Calculated properties

With HSE06@PBE, we obtain for KTlAl2F8 [Cmmm, orthorhombic] ((001) in-plane biaxial strain of +2%) a calculated Eg of 6.40 eV.
With HSE06@PBE, we obtain for cubic perovskite barium zirconate (initial structure: P4mm) a calculated Eg of 5.05 eV. Experiment gives BaZrO3 (Pm-3m) a band gap of 5.3 eV (cubic perovskite).
Calculations on GeSiO4 [P2] (-1% uniaxial strain along [001]) with HSE06@PBE yield a calculated Eg of 6.38 eV.
With PBE+D3, we obtain for SnNCl [P3m1, trigonal] (ε_[1-100] = -1%, uniaxial) a calculated Eg of 0.65 eV.
With HSE06@PBE, we obtain for InAl3P4 [Pm, monoclinic] (pressurized to 1 GPa) a calculated Eg of 2.25 eV.
Calculations on WMoS2Se2 [P-6m2, hexagonal] (ε_[1-100] = +1%, uniaxial) with GW (G0W0@PBE) (remark: doubtful) yield a calculated Eg of 1.24 eV. As measured, WMoS2Se2 (alloy, P63/mmc) has an optical gap of 1.74 eV (nanostructure, UV-Vis absorbance).
Calculations on Ta3NbO10 [Pm] (+0.8% biaxial strain in the (001) plane) with LDA yield a calculated Eg of 2.06 eV.
With r2SCAN, we obtain for BAlN2 [P3m1, trigonal] a calculated Eg of 4.82 eV.
With r2SCAN, we obtain for TiSiC2 [Cm] (+2.4% biaxial strain in the (001) plane, other dimensions held) a calculated Eg of 1.20 eV.
With AM05, we obtain for YGaSn [P-62m, hexagonal] a calculated Eg of 0.00 eV.
With PBE0, we obtain for CsRbCl2 [P-3m1] a calculated Eg of 6.98 eV.
With PBEsol, we obtain for Ca2Sc2CAs2 [P-6m2] (+3.6% uniaxial strain along [0001], other dimensions held) a calculated Eg of 0.00 eV.